Computed values

* LaMn<sub>2</sub>Si<sub>2</sub> (lanthanum manganese silicide) (space group No. 139), (101) slab, 11.1 Å film: BLYP net spin moment 0.8 μ_B/atom
* Rh-Co compound RhCo (space group No. 166), (10-10) slab, 6.1 Å film: vdW-DF-C09 net spin moment 1.2 μ_B/atom
* As1 P1 S6 V2 (space group No. 8), two-dimensional crystal, 1 layer: DFT (LDA) net spin moment 0.4 μ_B/atom
* W, (110)-oriented film, about 11 Å thick, with Ti for the outermost W: DFT-PBE net spin moment 0.2 μ_B/atom
* Ni-Fe-Pd-Co compound NiFePdCo (space group No. 157): WC net spin moment 1.4 μ_B/atom [lab value: NiFePdCo (alloy, Fm-3m): saturation moment per atom = 1.453 μB (50 K, isothermal magnetization)]
* MoSi2, (100) film, about 8 Å thick, with V for the outermost Mo: DFT-PBEsol net spin moment 0.2 μ_B/atom
* manganosite (MnO): optB88-vdW (remark: not the ground state) net spin moment 2.4 μ_B/atom
* Co-Ti compound CoTi, (110)-oriented film, about 12 Å thick, with Ga for the outermost Ti: DFT-PBEsol net spin moment 0.0 μ_B/atom
* NbMnP (niobium manganese phosphide) (space group No. 62), (010) slab, 7.1 Å film: DFT-PBEsol net spin moment 0.4 μ_B/atom
* CdMnTe<sub>2</sub> (cadmium manganese telluride) (space group No. 164), (11-20) slab, 6.4 Å film: DFT-PBE net spin moment 1.2 μ_B/atom
* CoCu (space group P-3m1), (10-10) surface, 4.3 Å film: DFT-PBEsol net spin moment 0.8 μ_B/atom
* face-centered cubic Co, (001) slab, 7.0 Å film: revPBE net spin moment 1.8 μ_B/atom
* Co-Zn compound CoZn (space group No. 187), (11-20) slab, 5.1 Å film: DFT-PBEsol net spin moment 0.7 μ_B/atom
* LiCrPBr (space group P3m1): HSEsol net spin moment 0.8 μ_B/atom
* Fe2NiNO (space group I4mm), (110) surface, 4.0 Å film: DFT (LDA) net spin moment 1.1 μ_B/atom
* Cr1 H2 O2 (space group No. 36), two-dimensional crystal, 1 layer: HSEsol (remark: not the ground state) net spin moment 0.8 μ_B/atom